First-principles data

Zr2SrBaO6 (P4/mmm, tetragonal) | HSE06@PBE | calculated band gap 5.12 eV
Si3P4 (P6_3, hexagonal) | r2SCAN+D3(BJ) (remark: doubtful: it includes the strain energy of another functional's geometry) | formation energy 0.06 eV per atom
nickel monoaluminide (NiAl) (P-6m2, hexagonal) | GGA-PBE | density 5.649 g/cm³ | mean distance to the nearest neighbour 2.486 Å | lattice constant a 2.761 Å | lattice constant c 3.816 Å | mean distance from the Ni site to its 12 nearest neighbours 2.623 Å; vs observed: NiAl (Pm-3m): density = 5.86 g/cm³
RuNi3GeSi3 (R3) | MACE-MPA-0 (machine-learned potential) (remark: without LO-TO splitting) | highest zone-center phonon 326 cm⁻¹
RbNiAlF6 (Imma) | PBE+U | volume 14.4 Å³ per atom
AlScCdTe4 (I-4, tetragonal), at the lattice parameters of CdAlGaTe4 | LDA | calculated smallest direct gap 1.579 eV
MgZn2S2Se (P3m1) | HSE06@PBE | calculated band gap 2.60 eV
ordered Cd0.5Zn0.5Te (P3m1, trigonal), (0001)-plane biaxial strain: +1%, cell clamped out of plane | GGA-PBE | lowest optical phonon at the zone centre (negative if imaginary) 34.79 cm⁻¹
Ni3Pd2Co3 (Pm, monoclinic) | GGA-PBE | lattice constant a 4.486 Å | lattice constant b 2.602 Å | lattice constant c 8.353 Å | density 9.636 g/cm³ | mean distance to the nearest neighbour 2.503 Å | β of the conventional cell 90.89 °
NbSiC2 (R3m, rhombohedral) | PET-OMat-S (machine-learned potential) | bulk modulus 185 GPa
ordered Ga1.5Al0.5O3 (Cm, monoclinic) | GGA-PBE | hole mass (harmonic mean over directions) 4.393 m_e
lanthanum yttrium oxide (LaYO3) (Cm, monoclinic), (001) biaxial strain, ε = +2% | LDA (remark: doubtful: the differences between the cells may be largely numerical noise or rounding) | electron effective mass 1.09 electron masses
zinc-blende lithium bromide | PBE0 | calculated band gap 6.93 eV; vs observed: LiBr (Fm-3m): optical gap = 7.2 eV (lowest absorption peak)
AgCuAl (C2/m) | EAM (force field) (remark: doubtful: it relaxed to a cell whose proportions differ from the given one's by over 8%) | lowest optical phonon at the zone centre (negative if imaginary) 91.35 cm⁻¹
CoFeNi (P3m1) | MACE-MPA-0 (machine-learned potential) | formation energy 0.03 eV per atom
PdSr2O3 (Immm, orthorhombic), uniaxial strain ∥ [001]: +2%, transverse dimensions constant | GGA-PBEsol (remark: doubtful: the gap is so narrow that the bands may be crossed or inverted) | calculated band gap 0.09 eV
MoReO5 (Cc, monoclinic) | MACE-MPA-0 (machine-learned potential) | volume 12.2 Å³ per atom
Ta3HfSi4 (Pmmm, orthorhombic), at a pressure of 10 GPa | GGA-PBEsol | lattice constant a 3.548 Å | lattice constant b 4.534 Å | lattice constant c 7.440 Å | density 11.57 g/cm³ | mean distance to the nearest neighbour 2.563 Å | shortest distance from Hf to its first shell of neighbours 2.591 Å
CuRu2 (P4/mmm, tetragonal) | revPBE | density of states within about 0.2 eV of the Fermi level 1.532 states/eV per atom | mean Fermi velocity 3.726 10⁵ m/s
Nb2Ta2CN3 (Cm, monoclinic) | GGA-PBEsol | density of states within about 0.2 eV of the Fermi level 0.315 states/eV per atom
Sc2InAlN4 (P2/m) | GGA-PBEsol | formation energy -1.24 eV per atom
Sn3Au (Pm-3m, cubic) | GGA-PBE | density 9.165 g/cm³ | mean distance to the nearest neighbour 3.284 Å | lattice constant a 4.645 Å | mean distance from the Au site to its 12 nearest neighbours 3.284 Å
SnP (I4mm), -2% biaxial strain in the (001) plane | PBEsol+D3(BJ) | density of states within about 0.2 eV of the Fermi level 0.239 states/eV per atom | mean Fermi velocity 13.74 10⁵ m/s
VNb2TaO10 (Pm, monoclinic) | GGA-PBE (remark: doubtful) | electron effective mass 1.36 electron masses